Calculated properties

## Pt3NiS8 [R-3m]
r2SCAN+rVV10 results
calculated band gap: 0.37 eV

## Mg2ScWO6 [C2/m]
DFT (r2SCAN) results
volume: 11.1 Å³/atom

## Fe3Mn2Pt4Ni3 [P2/m]
DFT (r2SCAN) results
remark: not the ground state
density of states within about 0.4 eV of the Fermi level: 0.599 states/eV per atom
spin polarisation near the Fermi level: -39.33 %
largest spin moment on one atom: 3.674 μB

## Sn6Si3C [I-4m2], pressure: 2 GPa
DFT (PBEsol) results
remark: doubtful
density of states within about 0.2 eV of the Fermi level: 0.186 states/eV per atom

## UPd2Sn3 [P6/mmm]
MS0 results
remark: not the ground state
net moment: 0.48 μB/atom

## Sn2ZrLa2 [Immm]
SevenNet-l3i5 (machine-learned potential) results
lowest optical phonon at the zone centre (negative if imaginary): 44.34 cm⁻¹

## TlCs2Br3 [Immm]
PET-OMAD-S (machine-learned potential) results
energy of formation: -1.54 eV/atom

## ZrBi2CaO6 [R3]
MACE-MPA-0+D3(BJ) (machine-learned potential) results
shear modulus (Hill average): 34.57 GPa
Young's modulus (Hill average): 92.60 GPa
elastic constant C11: 172.3 GPa
elastic constant C12: 111.4 GPa
elastic constant C13: 56.77 GPa
elastic constant C33: 114.1 GPa

## Pd2Co3Ni2 [R3m], -3% biaxial strain in the (11-20) plane, other dimensions held
DFT (PBEsol) results
density of states within about 0.2 eV of the Fermi level: 1.118 states/eV per atom
spin polarisation near the Fermi level: -70.75 %
largest spin moment on one atom: 1.786 μB
energy relative to the unstrained cell: 37.50 meV/atom
mean in-plane stress, positive in tension: -18.41 GPa

## PdNi3 [I4/mmm]
PBEsol+DMFT results
largest lasting moment of a d shell in the paramagnet: 0.440 μB
largest instantaneous moment of a d shell: 1.044 μB
mass enhancement of the quasiparticles: 2.613

## ordered Hf0.5Zr0.5B [P4/mmm]
vdW-DF-C09 results
remark: without LO-TO splitting
top optical phonon: 555 cm-1

## In2AgAsS2 [I-4m2]
DFT (PBEsol) results
energy of formation: -0.33 eV/atom

## Cu5Sc [F-43m]
DFT (r2SCAN) results
lowest optical phonon at the zone centre (negative if imaginary): 95.00 cm⁻¹

## inverse perovskite Ba3GeO [Pnma], sheared by +3.6% between the [001] and [100] axes
evGW0@PBEsol results
calculated band gap: 0.41 eV
experiment: Ba3GeO (Pnma): optical gap 0.58 eV (at an unstated temperature, by diffuse reflectance, on a polycrystal)

## Pd6IrCr [P4/mmm]
PET-OMat-S (machine-learned potential) results
bulk modulus: 115 GPa

## C14H18Ag2Cl4N2 [C2/m], biaxially strained by -3% in the (001) plane
HISS results
calculated smallest direct gap: 1.790 eV

## AlIn2BN4 [Amm2]
TPSS results
volume: 11.7 Å³/atom

## Zr8Ti [P6/mmm]
r2SCAN+SOC results
energy of formation: 0.02 eV/atom

## K2CuAuI6 [I4/mmm]
DFT (PBEsol) results
mean electron mass: 0.23 m_e

## ordered In1.5Al0.5O3 [R3], pressure: 9 GPa
B3LYP results
calculated band gap: 4.03 eV

## WGe2 [I4/mmm], -2.4% biaxial strain in the (110) plane
DFT (PBEsol) results
volume: 14.3 Å³/atom

## Al4Pd5Mg [P4/mmm], -3% biaxial (100) strain at constant perpendicular cell length
DFT (r2SCAN) results
density of states within about 0.2 eV of the Fermi level: 0.312 states/eV per atom
mean in-plane stress, positive in tension: -11.00 GPa

## ReMoS2Te2 [Imm2]
rSCAN results
density of states within about 0.4 eV of the Fermi level: 0.408 states/eV per atom

## MnCa2Se3 [Cmcm], magnetic ordering: ferromagnetic
HSE12s results
calculated band gap: 2.32 eV

## Pt2UGe2 [P4/nmm]
DFT (r2SCAN) results
density of states within about 0.2 eV of the Fermi level: 0.774 states/eV per atom
spin polarisation near the Fermi level: 30.22 %
largest spin moment on one atom: 2.363 μB

## Al2MnFe4 [R-3m], pressure: 2 GPa
DFT (r2SCAN) results
density of states within about 0.2 eV of the Fermi level: 0.468 states/eV per atom
spin polarisation near the Fermi level: -20.38 %
largest spin moment on one atom: 3.012 μB

## TiSc2P3 [P-3m1]
DFT (PBEsol) results
density of states within about 0.2 eV of the Fermi level: 0.363 states/eV per atom

## SnTe [I4/mmm]
hybrid DFT (HSE06) results
calculated band gap: 0.00 eV
experiment: SnTe (rock salt, Fm-3m): band gap 0.18 eV

## AlTi5 [Cmmm], biaxially strained by +1.6% in the (001) plane
DFT (PBEsol) results
calculated band gap: 0.00 eV

## MgLi2SiS4 [Aem2]
DFT (LDA) results
energy relative to the I-42m order: 150.7 meV/atom

## chalcopyrite AlCuS2, biaxially strained by +0.5% in the (001) plane
DFT (PBEsol) results
hole mass (harmonic mean over directions): 0.653 m_e
energy relative to the unstrained cell: 0.234 meV/atom
mean in-plane stress, positive in tension: 0.481 GPa
experiment: unstrained AlCuS2 (I-42d): hole mass 1.1 m_e (single crystal, heavy holes, topmost valence band V1, from exciton translation mass 1.0-1.3, exciton reflectivity analysis)

## Pt2USi2 [I4/mmm]
PET-OMat-S (machine-learned potential) results
volume: 17.0 Å³/atom
experiment: Pt2USi2 (P4/nmm): volume 17.07 Å³/atom (diffraction)